Computed values

[r2SCAN+U+rVV10] lithium manganese(III) oxide (Pnnm, no. 58): largest atomic moment = 3.30 μB, magnetisation = 0.00 T, lead of parallel spins over the best other order = -49.3 meV per magnetic atom; vs experimental value: LiMnO2 (Pmmn): ordered moment = 3.69 μB (for Mn, 11 K, neutron powder diffraction)
[HSEsol] RbLaSe2 (R-3m, no. 166): energy of formation = -2.02 eV/atom